crystal, space group, case, theory, remark, result, experiment
BeMn3Ta2, "R-3m, rhombohedral", -, MACE-MPA-0 (machine-learned potential), -, bulk modulus B0 192 GPa, -
Al3Ga2P5, "Imm2, orthorhombic", at the lattice parameters of Ga2Al3As5, hybrid DFT (HSE06), -, theoretical minimum direct band gap 2.519 eV, -
CsI5In2K2, "C2/m, monoclinic", -, hybrid DFT (HSE06), -, theoretical bandgap energy 2.83 eV, -
Al4CaRhSi2, "P4/mmm, tetragonal", -, PET-OMAD-S (machine-learned potential), -, G_Hill 46.89 GPa; E_VRH 119.3 GPa; stiffness matrix element C11 142.9 GPa; stiffness matrix element C12 52.15 GPa; stiffness matrix element C13 59.77 GPa; stiffness matrix element C33 158.1 GPa, -
CaCo2O6, "P-31m, trigonal", at the lattice parameters of CaIr2O6, DFT (PBEsol), -, softest optical mode frequency at q = 0 (negative if unstable) 133.7 1/cm, -
HgTe, F-43m, at 4 GPa, HISS, -, theoretical bandgap energy 0.49 eV, HgTe (F-43m) at ambient pressure: band gap 0.0 eV (300 K)
hexagonal CdS, -, ε_biax = +0.5% in the (11-20) plane, MACE-MPA-0 (machine-learned potential), -, V/N 26.4 Å³/atom, unstrained CdS (P63mc): volume 25.12 Å³/atom (diffraction)
AlNZr2, "C2/m, monoclinic", -, hybrid DFT (HSE06), -, theoretical bandgap energy 0.00 eV, -
Ca2Hf3O8, "C2/m, monoclinic", -, hybrid DFT (HSE06), -, theoretical bandgap energy 5.82 eV, -
AuPt4, "C2/m, monoclinic", -, DFT (PBEsol), -, V/N 15.4 Å³/atom, -
BaO6SbV, "P312, trigonal", -, MS1, -, directionally averaged hole effective mass (harmonic mean) 1.980 m_e, -
MoW3, "Immm, orthorhombic", ε_biax = +1% in the (010) plane, DFT (PBEsol), -, V/N 15.8 Å³/atom, -
AgPdTi4Zr6, "I4/mmm, tetragonal", -, optB86b-vdW, doubtful: it includes the strain energy of another functional's geometry, heat of formation -0.10 eV per atom, -
AlB2GaN4, "R3m, rhombohedral", "(0001) in-plane biaxial strain of +1%, no out-of-plane cell relaxation", DFT (PBEsol), -, elastic strain energy 2.852 meV per atom; average in-plane stress (tensile positive) 5.653 GPa, -
CNNb2W2, "P3m1, trigonal", -, DFT (PBEsol), -, V/N 12.9 Å³/atom, -
LaNaO6Sn2, "R3, rhombohedral", -, DFT (PBEsol), -, V/N 12.8 Å³/atom, -
CuNiRu2, "P4mm, tetragonal", -, DFT (PBEsol), without LO-TO splitting, highest optical phonon frequency at Γ 260 1/cm, -
Al3GaMo4Zr4, "Amm2, orthorhombic", "(001) in-plane biaxial strain of +2.4%, no out-of-plane cell relaxation", DFT (LDA), -, density of states N(E) averaged over approximately EF ± 0.4 eV 0.591 states/eV per atom, -
BCuSSe, "Cc, monoclinic", -, DFT (r2SCAN), -, S-wave velocity of the polycrystalline material 3.487 km s⁻¹; Debye temperature (elastic) 463.9 K, -
Pt, Fm-3m, +1.5% biaxial strain in the (111) plane, optB86b-vdW, -, product of resistivity and electron mean free path in the ab plane 3.864 10⁻¹⁶ Ω m²; ρλ figure of merit for c-axis transport 3.240 10⁻¹⁶ Ω m²; elastic strain energy 6.071 meV per atom; average in-plane stress (tensile positive) 4.308 GPa, -
CdCu2S2Se2Sn, "C2, monoclinic", ε_biax = -0.75% in the (001) plane, DFT (r2SCAN), -, elastic strain energy 0.690 meV per atom; average in-plane stress (tensile positive) -0.648 GPa, -
HfS3, P21/m, +5.4% shear strain between [100] and [010], DFT (LDA), without LO-TO splitting, highest optical phonon frequency at Γ 489 1/cm, "unstrained HfS3 (monoclinic P2_1/m, P21/m): highest zone-centre phonon 524 cm⁻¹ (single crystal, 300 K, Raman)"
Ag2AuTlTiO4, P-42m, -, MACE-MPA-0 (machine-learned potential), without LO-TO splitting, highest optical phonon frequency at Γ 586 1/cm, -
FeSi-type RuSi, "P213, cubic", -, HSE12s, -, theoretical minimum direct band gap 0.840 eV, band gap 0.31 eV (activated resistivity)